{"formula": "layered perovskite Sr2RuO4", "sg": "I4/mmm", "xc": "r2SCANh", "θD [K]": 503, "observed": "Debye temperature 465 K (300 K, from elastic constants by resonant ultrasound spectroscopy)"}
{"formula": "CaFe4Sb12", "sg": "Im-3", "xc": "HSEsol", "remark": "perhaps far from converged in the k-mesh", "θD [K]": 317}
{"formula": "orthorhombic iron disilicide", "xc": "B3LYP", "θD [K]": 735, "observed": "Debye temperature 613 K (calorimetric)"}
{"formula": "rock-salt lithium fluoride", "xc": "r2SCAN0", "θD [K]": 779, "observed": "Debye temperature 736 K (calorimetric)"}